Simulation summary

Formula; Space group; Case; Method; Remark; Computed VBM–CBM gap [eV]; expt.
InAlP2; P-4m2, #115; -; r²SCAN; -; 1.9; In0.5Al0.5P (zincblende random alloy, F-43m): smallest direct gap 2.6 eV (film, low-temperature optical absorption)
K3RbBeP2; R3m; -; HSE06; -; 1.8; -
GaAl3P2Sb2; P-4m2; +1% uniaxial strain along [001]; HSE06; -; 1.4; -
ScZn3AlO6; R3m; -; GW (G0W0@PBEsol); -; 3.9; -
TaRhCoZn; I-4m2; at 10 GPa; HSE06; -; 0.0; -
CdSnBiSb; I212121, #24; -; HSE06; -; 0.0; -
KCuCl2; I-42d, #122; (001) plane strained biaxially by -1.5%; PBEsol; -; 1.4; -
MgHf3C; Pm-3m, #221; -; HSE06; -; 0.0; -
niobium gallium carbide; R-3m, #166; -; r²SCAN; -; 0.0; -
HgSe; Pnma; -2.25% biaxial strain in the (100) plane, other dimensions held; HSE06+D3(BJ); -; 0.8; unstrained HgSe (F-43m): band gap 0.0 eV (zero-gap material)
CsGaSe2; C2/c, #15; P = 2 GPa; GLLB-SC; -; 4.2; -
AgInZrSe3; P21/m, #11; -; MGGAC; -; 0.7; -
CsTlSe; P4/nmm, #129; -; r²SCAN; -; 1.4; -
SrPd2In; P63/mmc; +1% uniaxial strain along [11-20]; HSE06; -; 0.0; -
cobalt monoboride; Pnma, #62; (001)-plane biaxial strain: +1.6%, cell clamped out of plane; HISS; -; 0.0; unstrained CoB (Pnma): band gap 0 eV (a metal, no gap)
Ta5Mo; Cmmm, #65; -; HSE06; -; 0.0; -
SnHfTa2S8; P2/m, #10; -; HSE03; -; 0.0; -
ZrMnCoGe; F-43m, #216; -; HISS; -; 1.5; -
Sn3Si7; R3m, #160; -; HSE06; doubtful; 0.4; -
LaIrGe; P63/mmc, #194; -; HSE06; -; 0.0; LaIrGe (tI12 (LaPtSi), I41md): band gap 0 eV (a metal, no gap)
rhombohedral lanthanum orthoferrite; -; (0001) plane strained biaxially by -1.2%; BEEF-vdW; -; 0.0; -
CoRh3Se8; R-3m, #166; -; rVV10; -; 0.0; -
BiSb3Se6; Pm, #6; -; LDA; doubtful: the gap is so narrow that the bands may be crossed or inverted; 0.0; -
Sn5GeS2Se2Te2; Cm, #8; -; HSE06; -; 0.4; -